{"formula": "ScGa2N3", "sg": "Immm", "xc": "GGA-PBEsol", "calculated smallest direct gap [eV]": 1.727}
{"formula": "MgTe", "sg": "R-3m", "xc": "PBEsol+D3(BJ)", "calculated smallest direct gap [eV]": 1.892, "measured": "MgTe (F-43m): band gap = 3.5 eV (quoted in the Experimental column of Table 1)"}
{"formula": "CaTiF6", "sg": "Fm-3m", "xc": "HSE", "calculated smallest direct gap [eV]": 7.072}
{"formula": "KGaO2", "sg": "P63/mmc", "xc": "SCAN+rVV10", "calculated smallest direct gap [eV]": 4.129}